When the FeIr₂Ni₈(001) surface (C2/m) (10.9 Å thick layer) is calculated with HSE06 hybrid DFT, the computed band gap is 0.00 eV. We ran r2SCAN meta-GGA on La4Ag3Au (P4/mmm) and found that its computed band gap is 0.00 eV. When the MoMnAs(110) surface (F4̄3m) (11.9 Å thick layer) is calculated with r2SCAN meta-GGA (remark: doubtful), the computed band gap is 0.00 eV. We ran vdW-DF3-opt2 on the Y₂ScAlO₆(010) surface (P2₁/c) (11.1 Å thick layer) and found that its computed band gap is 3.36 eV. We ran HISS on a (100) slab of europium hydride bromide (EuHBr) (P4/nmm) (4.1 Å thick layer) and found that its computed band gap is 3.00 eV. We ran N12-SX on Y₅Sc₃As₈ (R3̄m) and found that its computed band gap is 0.00 eV. We ran DFT-LDA on the RuRhAlSi(110) surface (F4̄3m) (10.4 Å thick layer) and found that its computed band gap is 0.00 eV. As measured, bulk ThNCl (P4/nmm) has a band gap of 3.79 eV (UV-vis diffuse reflectance). We ran HSE06 hybrid DFT on a (100) slab of thorium nitride chloride (ThNCl) (P4/nmm) (12.1 Å thick layer) and found that its computed band gap is 3.71 eV. We ran HSE06 hybrid DFT on a (100) film of Fe4Pd4Ni5 (about 9 Å thick (on the ordered crystal's own axes)) and found that its computed band gap is 0.00 eV. We ran TASK on the Nb₄W₃(0001) surface (R3̄m) (13.0 Å thick layer) and found that its computed band gap is 0.00 eV. When CsRbPdSe₂ (Imm2) is calculated with HSE06 hybrid DFT, the computed band gap is 1.81 eV. When the ZrPtSi(101̄0) surface (P6̄2m) (20.8 Å thick layer) is calculated with HSE12, the computed band gap is 0.00 eV. We ran DFT (PBEsol) on the TiNbC(112̄0) surface (R3m) (4.6 Å thick layer) and found that its computed band gap is 0.00 eV. When a (110) slab of Sr₄RhAg₂ (thickness ≈ 13 Å, indices referred to the ordered cell) is calculated with DFT-LDA, the computed band gap is 0.00 eV. When the Ba₄SnF₁₀(101) surface (I4/m) (10.3 Å thick layer) is calculated with DFT (PBEsol), the computed band gap is 4.21 eV. When Sn₄TeS₇ (P3m1) is calculated with r2SCAN+D3(BJ), the computed band gap is 1.06 eV. We ran r2SCAN+D3(BJ) on ZrTiSe₄ (P2/m) (remark: doubtful: the gap is so narrow that the bands may be crossed or inverted) and found that its computed band gap is 0.04 eV. We ran HSEsol on the (010) surface of Ti2Nb3N5 (C2/m) (4.3 Å film) and found that its computed band gap is 0.00 eV. When the Ti₃Co₂Al₃(101̄0) surface (P6̄2m) (17.4 Å thick layer) is calculated with WC, the computed band gap is 0.00 eV. When a (110) film of GdPtSi (about 7 Å thick) is calculated with HSE06 hybrid DFT, the computed band gap is 0.00 eV. In the lab, bulk V2AlC (MAX phase, P63/mmc) shows a band gap of 0 eV (a metal, no gap). We ran HSE06 hybrid DFT on a (112̄0) slab of vanadium aluminum carbide (V₂AlC) (R3m) (8.6 Å thick layer) and found that its computed band gap is 0.00 eV. When HfZr₃Ti₄As₄ (Amm2) is calculated with HSE06 hybrid DFT, the computed band gap is 0.00 eV. When copper tungsten selenide (Cu₂WSe₄) (P4̄2m) is calculated with HSE06 hybrid DFT, the computed band gap is 1.67 eV. We ran r2SCAN meta-GGA on a (010) slab of FeCoSi (≈7 Å thick, Co → Zr substitution at the outermost Co sites) (remark: doubtful) and found that its computed band gap is 0.00 eV.